DFT-LDA run on Mn3Si2Te6 (P-31c, No. 163), at 6 GPa (remark: not the ground state) finished: electronic density of states near the Fermi level (within about 0.4 eV) = 0.700 states/eV per atom, spin polarization near the Fermi level = -22.26 %, largest atomic spin magnetic moment = 3.127 μB; vs measured: Mn3Si2Te6 (P-31c) at ambient pressure: ordered moment 4.2 μB (single crystal, for Mn, 4 K, single-crystal neutron diffraction)
DFT-LDA run on Mn16SiGe (C2/m) finished: electronic density of states near the Fermi level (within about 0.4 eV) = 1.260 states/eV per atom
MS0 run on Mn2Cd5Ga (Pbam, No. 55) finished: electronic density of states near the Fermi level (within about 0.4 eV) = 0.460 states/eV per atom, spin polarization near the Fermi level = -33.39 %, largest atomic spin magnetic moment = 4.020 μB
DFT (PBEsol) run on ordered Hf0.5Zr0.5V3Ge2 (Amm2, No. 38) (remark: doubtful: the average over energy may be far from the value at the Fermi level itself, and can even change the other way) finished: electronic density of states near the Fermi level (within about 0.4 eV) = 0.572 states/eV per atom
WC run on Ti4ZnRh (P4/nmm, No. 129), at 16 GPa finished: electronic density of states near the Fermi level (within about 0.4 eV) = 0.692 states/eV per atom
r2SCAN meta-GGA run on MnFe4Pt3Pd4 (Pmmm, No. 47), +4.5% shear strain between [100] and [010] (remark: not the ground state) finished: electronic density of states near the Fermi level (within about 0.4 eV) = 0.647 states/eV per atom, spin polarization near the Fermi level = -50.09 %, largest atomic spin magnetic moment = 3.958 μB
r2SCAN meta-GGA run on Co5Al4Ge (P4/mmm), spins ferromagnetic finished: electronic density of states near the Fermi level (within about 0.4 eV) = 0.354 states/eV per atom, spin polarization near the Fermi level = 41.26 %, largest atomic spin magnetic moment = 0.773 μB
HSE06 hybrid DFT run on CrPt2Ga (P4/mmm, No. 123) finished: electronic density of states near the Fermi level (within about 0.4 eV) = 0.218 states/eV per atom, largest atomic spin magnetic moment = 3.798 μB
DFT-LDA run on ordered Ta0.5Nb0.5B2 (P6/mmm, No. 191) (remark: doubtful) finished: electronic density of states near the Fermi level (within about 0.4 eV) = 0.320 states/eV per atom
vdW-DF2 run on ordered Hf0.25Zr0.25Ti0.5NbGe (Amm2, No. 38), +2% uniaxial strain along [100], other dimensions held finished: electronic density of states near the Fermi level (within about 0.4 eV) = 0.602 states/eV per atom
TPSS run on C14 TaCo2, +4.5% uniaxial strain along [11-20] finished: electronic density of states near the Fermi level (within about 0.4 eV) = 1.450 states/eV per atom
HSE06 hybrid DFT run on Ru3CoCu6Al2 (Cm, No. 8), +4.5% uniaxial strain along [010] finished: electronic density of states near the Fermi level (within about 0.4 eV) = 0.349 states/eV per atom, spin polarization near the Fermi level = -18.76 %, largest atomic spin magnetic moment = 2.238 μB
r2SCAN meta-GGA run on Ti15Ru (Pm-3m, No. 221) finished: electronic density of states near the Fermi level (within about 0.4 eV) = 1.682 states/eV per atom
DFT-LDA run on Ti8Fe3Ag (P4/mmm, No. 123) finished: electronic density of states near the Fermi level (within about 0.4 eV) = 1.036 states/eV per atom
r2SCAN+D3(BJ) run on WV3S4Se2Te2 (P3m1, No. 156), on the lattice of WMo3S4Se2Te2 finished: electronic density of states near the Fermi level (within about 0.4 eV) = 0.275 states/eV per atom, spin polarization near the Fermi level = -30.91 %, largest atomic spin magnetic moment = 1.168 μB
r2SCAN meta-GGA run on Sc6Ru3Pd2 (Immm, No. 71) finished: electronic density of states near the Fermi level (within about 0.4 eV) = 0.486 states/eV per atom, Voigt–Reuss–Hill shear modulus = 43.48 GPa, Young's modulus (Voigt–Reuss–Hill average) = 116.5 GPa, ν_VRH = 0.340, longitudinal wave velocity of the polycrystalline aggregate = 5.215 km/s, S-wave velocity of the polycrystalline material = 2.570 km/s
DFT-LDA run on La2NiSb (Pnma, No. 62) finished: electronic density of states near the Fermi level (within about 0.4 eV) = 0.834 states/eV per atom
r2SCAN+D3(BJ) run on ordered Ge0.25Sn0.75S1.5Te0.5 (P3m1, No. 156), +3.38% shear strain between [11-20] and [1-100] (remark: doubtful: the average over energy may be far from the value at the Fermi level itself, and can even change the other way) finished: electronic density of states near the Fermi level (within about 0.4 eV) = 0.236 states/eV per atom
DFT (PBEsol) run on Cd2Ga2Sn3 (C2/c, No. 15), P-1 order with 75% unlike pairs finished: electronic density of states near the Fermi level (within about 0.4 eV) = 0.438 states/eV per atom, maximum zone-centre vibrational frequency of the computational cell = 147.4 cm-1, E − E(P-1 order, 50% unlike pairs) = 1.060 meV atom⁻¹
r2SCAN meta-GGA run on LTO La2CuO4, +0.75% shear strain between [001] and [100] finished: electronic density of states near the Fermi level (within about 0.4 eV) = 0.142 states/eV per atom, strain-induced change in total energy = 0.229 meV atom⁻¹, τ = 0.716 GPa
DFT (PBEsol) run on Ti2Co5NiAl4 (I4/mmm, No. 139) finished: electronic density of states near the Fermi level (within about 0.4 eV) = 0.682 states/eV per atom
optB88-vdW run on Ga5Te6 (C2/m, No. 12) finished: electronic density of states near the Fermi level (within about 0.4 eV) = 0.328 states/eV per atom
DFT (PBEsol) run on Ba6Ni5Se15 (R32, No. 155) finished: electronic density of states near the Fermi level (within about 0.4 eV) = 0.648 states/eV per atom
DFT-LDA run on Ag2SiTe3 (Cm, No. 8), +2.25% shear strain between [100] and [010] finished: electronic density of states near the Fermi level (within about 0.4 eV) = 0.397 states/eV per atom